Task: estimate the r2SCAN result for CaAgF4 (I4/mcm).
Answer: a 5.509 angstrom and unit-cell parameter c 10.87 angstrom
When it is measured, a = 5.49 Å (powder, Guinier X-ray photographs).

Task: estimate the r²SCAN+D3(BJ) result for Ca at the La position (Ca_La) in BaLa2ZnS5 (I4/mcm) (1 in every 8 substituted).
Answer: energy of substitution 2.44 eV

Task: estimate the LDA result for a neutral vacancy on the Al sublattice (V_Al) (site 3 of 6) in GaAl6P4As3 (R3m) (periodic cell with 42 atoms) (remark: doubtful: the moment doesn't fit the electron count, so bands are partly filled on this k-mesh).
Answer: total spin moment ms of the cell 1.126 μB and largest on-site spin moment 0.102 μB

Q: What does PBEsol give for BaMgS2O8 (R-3)?
A: The ε(0) is 8.1.